half-Heusler lithium zinc arsenide was studied in DFT-LDA, where its theoretical minimum direct band gap equals 0.788 eV. In experiments on it, the band gap is 1.51 eV.
Within DFT (PBE), ordered InP0.8As0.2 (R3m) ((0001)-plane biaxial strain: -3%) is found to have a lattice strain Δd/d0 of the (0001) planes of 1.734 %.
CsAu3NI (P3m1) was studied in PET-OMAD-S (machine-learned potential), where its lowest Γ-point phonon frequency excluding acoustic modes (imaginary reported as negative) equals 28.02 cm^-1.
NiFe (Pmm2) was studied in DFT-LDA, where its formation energy from the elements equals 0.00 eV/atom.
Within MACE-MPA-0 (machine-learned potential), ordered Hf0.25Ti0.75O2 (Cm) ((001)-plane biaxial strain: +2.4%) (remark: doubtful) is found to have a strain energy of 10.12 meV per atom and an avg. in-plane stress (+ = tension) of 4.957 GPa.
Within DFT (PBE), delta-molybdenum mononitride (P6_3mc) (+1.5% uniaxial strain parallel to [0001]) is found to have a theoretical electronic band gap of 0.00 eV. Experiment gives unstrained MoN (hexagonal, ordered, P63mc) a band gap of 0 eV (a metal, no gap).
Al1 In1 N1 Sb1 (R3m) ((0001)-plane biaxial strain: -2%) was studied in DFT (r2SCAN), where its density of states within about 0.2 eV of the Fermi energy equals 0.259 states/eV per atom.
ordered Cd0.5Hg0.5Te (Cm) was studied in MACE-MPA-0+D3(BJ) (machine-learned potential), where its polycrystalline shear modulus in the Voigt-Reuss-Hill approximation equals 11.75 GPa, its Hill Young's modulus EH equals 32.02 GPa, its polycrystalline Poisson's ratio ν (Hill average) equals 0.362, its polycrystalline P-wave velocity equals 2.850 km s⁻¹, its aggregate shear-wave velocity VS equals 1.325 km s⁻¹ and its ΘD (elastic) equals 135.5 K.
4H-zinc sulphide ((0001)-plane biaxial strain: -1.6%) was studied in DFT (PBEsol) (remark: without LO-TO splitting), where its ω_max(Γ) equals 346 cm^-1. As measured, unstrained ZnS (F-43m) has a highest zone-centre phonon of 277 cm⁻¹ (Raman scattering at room temperature).
Hg1 S1 Te4 (Pmmn) was studied in MACE-MPA-0 (machine-learned potential), where its lowest Γ-point phonon frequency excluding acoustic modes (imaginary reported as negative) equals -31.22 cm^-1.
rutile VO2 (P42/mnm) (-2.4% biaxial strain in the (001) plane) was studied in DFT (PBE), where its density of states within about 0.2 eV of the Fermi energy equals 0.547 states/eV per atom, its spin polarisation of the electronic states near the Fermi level equals 99.25 %, its highest spin moment of any atom equals 0.828 μ_B, its strain energy equals 15.79 meV per atom and its avg. in-plane stress (+ = tension) equals -10.67 GPa.
Within WC, CdZnSe2 (P3m1) (+0.5% biaxial strain in the (0001) plane) is found to have a lowest Γ-point phonon frequency excluding acoustic modes (imaginary reported as negative) of 29.77 cm^-1.
Within HSE06@PBE, Ge3 N8 Pb1 Si1 Sn1 (Pm) is found to have a theoretical electronic band gap of 1.71 eV.
Within DFT (PBE), zinc metasilicate (Ibam) (starting from the Ibam structure) is found to have a formation energy from the elements of -2.22 eV/atom. Measurements on ZnSiO3 (orthorhombic, Pbca) find a formation enthalpy of -1232 kJ/mol.
Within rVV10, Hg1 S4 Sn2 Zn1 (P4/nmm) is found to have a D_calc of 5.196 g/cc, a mean nearest-neighbour distance of 2.605 Å, a lattice parameter along the a axis of 4.981 Å, a c of 16.27 Å and a mean distance between the sulfur site and the 4 closest atoms of 2.667 Å.
Within DFT (r2SCAN), Ni8GeSi7 (Cm) (-1.6% biaxial strain in the (001) plane) is found to have a longest Ge bond length in the first coordination shell of 2.689 Å and a lattice strain Δd/d0 of the (001) planes of 1.431 %.
Mg1 Pb2 Se1 Te2 (I4mm) was studied in PET-OMat-S (machine-learned potential), where its volume per atom equals 30.9 Å³/atom.
Co2 Fe1 Pd1 (P4/mmm) was studied in DFT (PBEsol), where its lowest Γ-point phonon frequency excluding acoustic modes (imaginary reported as negative) equals 138.9 cm^-1.
Within DFT (r2SCAN), tungsten diarsenide (C2/m) (-1.5% uniaxial strain parallel to [100]) is found to have a density of states within about 0.2 eV of the Fermi energy of 0.350 states/eV per atom.
ordered Ge0.25Si0.75O2 (C2) ((001)-plane biaxial strain: -1.2%) was studied in DFT (r2SCAN), where its longest O bond length in the first coordination shell equals 1.739 Å.
Br3 Cd2 Cl3 Cs2 (Pmm2) was studied in optB88-vdW, where its theoretical minimum direct band gap equals 1.040 eV.
Within DFT-LDA, CdV2O6 (Fm-3m) is found to have a volume per atom of 11.0 Å³/atom. When CdV2O6 (C2/m) is measured, the volume is 12.01 Å³/atom (diffraction).
Cu2 H3 I1 O3 (R-3m) was studied in DFT (r2SCAN), where its theoretical electronic band gap equals 0.00 eV.
InGaScAlO6 (Cm) (-1.5% biaxial strain in the (001) plane) was studied in DFT (PBE) (remark: doubtful), where its hole effective mass (harmonic mean over directions) equals 4.211 m0.